| Formula | Space group | Case | Theory | Remark | Magnetic moment per atom [μ_B/atom] | experimental value |
|---|---|---|---|---|---|---|
| TaRe<sub>2</sub>SnSe<sub>3</sub>S<sub>5</sub> | P3m1 | - | PBE+D3(BJ) | - | 0.02 | - |
| H<sub>2</sub>MnFeO<sub>4</sub> | Pmc2<sub>1</sub> | uniaxial [010] strain of -1.5% | DFT (PBEsol) | - | 0.13 | - |
| Ni<sub>2</sub>As<sub>2</sub>VO<sub>8</sub> | P2<sub>1</sub>/c | - | PBE+U | - | 0.00 | - |
| GaMn | Pm-3m | - | DFT (PBE) | not the ground state | 0.00 | - |
| Mn<sub>3</sub>Co | P4/mmm | - | r2SCAN meta-GGA | - | 2.82 | - |
| MoOS | F-43m | +5.4% shear strain between [001] and [110] | DFT-LDA | - | 0.66 | - |
| VMoTe<sub>4</sub> | P-6m2 | fixed TaMoTe<sub>4</sub> cell | r²SCAN+rVV10 | - | 0.17 | - |
| spinel CdCr2Se4 | Fd-3m | +2% uniaxial strain along [111] | WC | - | 0.86 | unstrained CdCr2Se4 (Fd-3m): saturation moment per atom 0.8543 μB (magnetometry) |
| Pb<sub>2</sub>TiCrO<sub>6</sub> | P4/mmm | - | SCAN | - | 0.20 | - |
| LiNiGe<sub>3</sub>O<sub>8</sub> | Pc | - | PBE+U | - | 0.00 | - |
| Fe<sub>2</sub>CoNi<sub>5</sub> | Pmmm | ε<sub>biax</sub> = -1.6% in the (100) plane | WC | - | 1.30 | - |
| LiMnAu<sub>2</sub> | Fm-3m | under an applied pressure of 2 GPa | DFT (PBEsol) | - | 1.00 | - |